Calculated properties

When HGaO2 (Pnma) is measured, the volume is 8.19 Å³/atom (diffraction). At the MACE-MPA-0 (machine-learned potential) level, diaspore-type HGaO2 shows an atomic volume of 9 Å³/atom.
At the rev-vdW-DF2 level, an atomically thin sheet of ordered MoTe1.5S0.5 in Cm, no. 8 (1L) (remark: doubtful) shows an ionization potential of 5.4 eV.
According to PET-OMat-S+D3(BJ) (machine-learned potential), ordered Hf0.5Ti0.5Cl4 in P2, no. 3 has an atomic volume of 26 Å³/atom.
At the GGA-PBEsol level, TlAgAl2F8 in I4/mmm shows a directional harmonic mean hole mass ⟨1/m_h*⟩⁻¹ of 1.210 m0 and a largest normal-mode wavenumber at the simulation cell's Brillouin-zone center of 684.6 cm⁻¹.
According to GGA-PBE, substitutional O on the N site in TaMoN2 in P63/mmc, no. 194 (substitution level 1/16) has a substitution energy E_sub of -1.1 eV.
As measured, GaP (F-43m) has a volume of 20.24 Å³/atom (diffraction). At the MS2 level, zinc-blende GaP in F-43m shows an atomic volume of 21 Å³/atom.
At the PET-OMAD-S+D3(BJ) (machine-learned potential) level, ordered CdS0.5Se0.5 in P3m1, no. 156 shows an atomic volume of 26 Å³/atom.
At the DFT-LDA level, an atomically thin sheet of ordered Zr0.5Ti0.5Se2 in P2/m, no. 10 (1L) (remark: doubtful) shows a DOS within ~0.2 eV of E_F of 0.167 states/eV per atom.
According to rev-vdW-DF2, the (11-20) TaWN2 surface in P-6m2, no. 187 (7.2 Å thick film) has a work function φ of 4.8 eV.
According to PBE+D3(BJ), substitutional Ga on the Sn site in TiSnS2Te2 in P3m1, no. 156 (substitution level 1/4) (remark: doubtful) has a DOS within ~0.4 eV of E_F of 0.452 states/eV per atom.
At the RPBE level, a neutral vacancy on the O sublattice (site 3 of 5) in SrTiGeO5 in P21/c, no. 14 (32-atom supercell, elemental reference states) (remark: doubtful: it includes the strain energy of another functional's geometry) shows an E_form of 3.0 eV.
According to GGA-PBE, InGaAlN3 in Cm, no. 8 has an atomic volume of 13 Å³/atom.